Simulation summary

## orthorhombic MnAlF5 [Immm]
MACE-MPA-0 (machine-learned potential) results
average volume per atom: 12.8 Å^3/atom
lab value: MnAlF5 (Cmcm): volume = 12.03 Å³/atom (diffraction)

## rhombohedral MoSTe [R3m], +2% isotropic strain within the (0001) plane
HSE06+D3(BJ) results
computed bandgap: 0.71 eV

## TaNbCN [P-6m2]
SevenNet-0 (machine-learned potential) results
lowest zone-centre optic mode frequency (negative when imaginary): 64.24 cm⁻¹

## orthorhombic Al2PSb [Pmc21], +1.2% uniaxial strain parallel to [001]
r2SCAN+D3(BJ)-ATM results
remark: doubtful
static dielectric constant: 10.9

## cubic Ag7Si [Fm-3m]
WC results
near-Fermi-level density of states (DOS, window half-width ≈ 0.2 eV): 0.246 states/eV per atom

## monoclinic SrZnB2O5 [C2]
r2SCAN+D4 results
lowest zone-centre optic mode frequency (negative when imaginary): 103.0 cm⁻¹
mean high-frequency relative permittivity: 2.894
n_∞ (orientational average): 1.701

## InGaAlPTe3 [Cm]
DFT-HSE06 results
average volume per atom: 29.6 Å^3/atom

## trigonal Ga2AlSb3 [P31m]
r2SCAN+D3(BJ) results
remark: doubtful: it includes the strain energy of another functional's geometry
enthalpy of formation: -0.20 eV atom⁻¹